DFT results

crystal  space group  system  lab value  theory  remark  result
Si3Ge7  R3m, no. 160  (0001) biaxial strain, ε∥ = +2%, ε⊥ = 0  -  PET-OMat-S (machine-learned potential)  -  lowest optical phonon frequency at Γ (imaginary shown as negative) 48.49 cm^-1
La6InAgZn4  I4/mmm, no. 139  uniaxial [001] strain of +2.4%  -  PET-OMat-S (machine-learned potential)  -  lowest optical phonon frequency at Γ (imaginary shown as negative) 25.89 cm^-1
magnesium aluminate spinel  Fd-3m, no. 227  ε = +2.4% along [111], all other strain components zero  unstrained MgAl2O4 (Fd-3m): electronic permittivity = 2.95 (square of refractive index, labelled sodium D line), refractive index = 1.714 (at 589 nm)  r2SCAN+D3(BJ)  -  lowest optical phonon frequency at Γ (imaginary shown as negative) 257.3 cm^-1; one-third of the trace of the high-frequency dielectric tensor 2.914; orientationally averaged refractive index in the long-wavelength limit 1.707; optical birefringence (extraordinary minus ordinary) 0.012
NaTaN2  I-42d, no. 122  -  -  GGA-PBEsol  doubtful  lowest optical phonon frequency at Γ (imaginary shown as negative) 144.4 cm^-1
Cu2CdSnS2Se2  C2  +1.5% biaxial strain in the (001) plane, other dimensions held  -  PET-OMAD-S (machine-learned potential)  -  lowest optical phonon frequency at Γ (imaginary shown as negative) 55.08 cm^-1
3R-tantalum disulfide  R3m, no. 160  ε = -3% along [0001], all other strain components zero  -  r2SCAN+D3(BJ)  -  lowest optical phonon frequency at Γ (imaginary shown as negative) 235.9 cm^-1
Ti2CuNi3Al2  P-4m2, no. 115  -  -  EAM (force field)  -  lowest optical phonon frequency at Γ (imaginary shown as negative) 12.35 cm^-1
SiGe5  P63mc, no. 186  -  -  GGA-PBEsol  -  lowest optical phonon frequency at Γ (imaginary shown as negative) 39.36 cm^-1; average κL at 300 K 35.89 W/m-K; lattice thermal conductivity perpendicular to the c axis at 300 K 41.62 W/m-K; phonon thermal conductivity along the c-axis at 300 K 24.44 W/m-K; average κL at 300 K (isotopically pure) 40.49 W/m-K